Computed values

Compound; Space group; System; Functional; Mean atomic volume [Å^3/atom]; observed
MgAlGeN3; P2_1, No. 4; -; DFT-r2SCAN; 11.3; -
YPdAs; Pnma, No. 62; -; DFT-r2SCAN; 19.2; -
manganese metatitanate; R3c, No. 161; -; DFT-r2SCAN; 10.7; MnTiO3 (R-3): volume = 10.89 Å³/atom (diffraction)
Zr7N; P2_1/m, No. 11; spin-restricted; DFT-r2SCAN; 20.7; -
Y2TiO5(O2); P2_1/m, No. 11; -; r2SCAN+rVV10; 14.3; -
TiSiOF6; P2_1, No. 4; -; r2SCAN+rVV10; 12.4; -
titanium nickelide; Pnma, No. 62; -; DFT-r2SCAN; 13.4; TiNi (P21/m): volume = 13.70 Å³/atom (diffraction)
Li3Mg2Ni2RuO8; Cmm2, No. 35; -; r2SCAN+U; 9.0; -
LuMoO3; P6_322, No. 182; -; DFT-r2SCAN; 12.9; -
Y4InN5; P3m1, No. 156; -; DFT-r2SCAN; 14.8; -
Si3As2S3; P-1, No. 2; -; r2SCAN+rVV10; 23.5; -
Cr4Sb2P3; Pmn2_1, No. 31; -; r2SCAN+rVV10; 17.0; -
PdSc2O4; P2_1/c, No. 14; -; DFT-r2SCAN; 11.5; -
Ag2Ir2O5; P2/m, No. 10; -; DFT-r2SCAN; 12.0; -
Ti2SnO6; P-42_1m, No. 113; -; r2SCAN+rVV10; 10.9; -
BiTiSiO5; P-1; -; r2SCAN+U+rVV10; 13.8; -
Co3GaGe3; F222, No. 22; -; DFT-r2SCAN; 13.7; -
calcium chromite; Pnma, No. 62; -; r2SCAN+U; 10.2; volume = 10.23 Å³/atom (diffraction)
FeRuAl2; Fm-3m, No. 225; -; DFT-r2SCAN; 12.9; -
CoSnNbO6; P-31c, No. 163; -; r2SCAN+U+rVV10; 10.5; -
Ti4CO2; P-3m1, No. 164; -; r2SCAN+rVV10; 10.8; -
TlGaAs2; I-42d; -; r2SCAN+rVV10; 26.0; -
AlCr3Te6; P-31m, No. 162; -; DFT-r2SCAN; 25.7; -
Cs4NaInSn3; Cc, No. 9; -; DFT-r2SCAN; 47.0; -
SmAlSF4; Cmcm; -; r2SCAN+rVV10; 14.1; -
Si2Sb3; Cmce, No. 64; -; r2SCAN+rVV10; 27.9; -
Sn3O2; Cmme, No. 67; -; r2SCAN+rVV10; 18.8; -
Mn3CoP3; Pnma; -; r2SCAN+rVV10; 12.8; -
ZnAlGeN3; P21; -; DFT-r2SCAN; 11.1; -
MgS; P63/m; -; DFT-r2SCAN; 24.5; MgS (Fm-3m): volume = 17.61 Å³/atom (diffraction)
In2SnO4; Pc, No. 7; -; r2SCAN+rVV10; 14.9; -
K2SrTc2O5F2; P21/m; -; DFT-r2SCAN; 15.0; -